Simulation summary

cubic CdSe (F-43m)
functional: DFT (PBE)
remark: without LO-TO splitting
highest zone-center phonon: 155 cm⁻¹
lab value: zone-centre TO phonon = 169 cm⁻¹ (zincblende, 300 K)

chalcopyrite MgSiN2, -3.6% (001) biaxial strain, out-of-plane dimension fixed
functional: DFT (PBEsol)
remark: without LO-TO splitting
highest zone-center phonon: 929 cm⁻¹
lab value: unstrained MgSiN2 (wurtzite-derived orthorhombic, Pna21): highest zone-centre phonon = 1026 cm⁻¹ (powder, Raman)

W2Ta (Fmmm), ε_biax = +1.2% in the (001) plane
functional: EAM (force field)
remark: without LO-TO splitting
highest zone-center phonon: 200 cm⁻¹

Cd2SeTe (P-4m2)
functional: DFT (PBE)
remark: without LO-TO splitting
highest zone-center phonon: 155 cm⁻¹

rock-salt HfN
functional: DFT (LDA)
remark: without LO-TO splitting
highest zone-center phonon: 522 cm⁻¹

W3NbCN3 (P3m1)
functional: PET-OMat-S (machine-learned potential)
remark: without LO-TO splitting
highest zone-center phonon: 709 cm⁻¹

In2B3Sb5 (R3m)
functional: PET-OMat-S (machine-learned potential)
remark: without LO-TO splitting
highest zone-center phonon: 584 cm⁻¹

LiF (Fm-3m)
functional: DFT (PBE)
remark: without LO-TO splitting
highest zone-center phonon: 273 cm⁻¹
lab value: highest zone-centre phonon = 305.2 cm⁻¹